| Compound | Symmetry | Theory | Volume [Å³ per atom] | experimental value |
|---|---|---|---|---|
| tetragonal TmCuAsO | P4/nmm, #129 | r²SCAN | 16 | - |
| tetragonal Ba4PtP2 | I-42d, #122 | r2SCAN+rVV10 | 32 | - |
| Nb4SiC3 | P63/mmc | r²SCAN | 13 | - |
| rhombohedral ScHfC2 | R-3m, #166 | r²SCAN | 13 | - |
| Han purple (BaCuSi2O6) | I4/mmm, #139 | r2SCAN+U | 14 | BaCuSi2O6 (I41/acd): volume 14.07 Å³/atom (293 K, diffraction) |
| tetragonal Ta2As | P4/nmm, #129 | r2SCAN+rVV10 | 18 | - |
| monoclinic LiCa4InAs4 | P21, #4 | r²SCAN | 25 | - |
| ZnSiSb2 | I-42d | HSEsol | 27 | - |
| hexagonal PdPtSi | P-62m, #189 | r²SCAN | 14 | - |
| BNSO5F2 | P1 | rev-vdW-DF2 | 13 | - |
| α-NaVO3 | - | r2SCAN+rVV10 | 13 | NaVO3 (Cc): volume 13.74 Å³/atom (diffraction) |
| cubic W6Fe6C | Fd-3m, #227 | r²SCAN | 13 | volume 12.56 Å³/atom (diffraction) |
| TiSi2N4 | P63/mmc | HSE06 | 11 | - |
| orthorhombic WMoTe2S2 | Pmc21, #26 | r2SCAN+rVV10 | 21 | - |
| SrO2 | I4/mmm | r2SCAN+rVV10 | 14 | volume 13.76 Å³/atom (diffraction) |
| monoclinic MnSiP5 | Cm, #8 | PBEsol | 15 | - |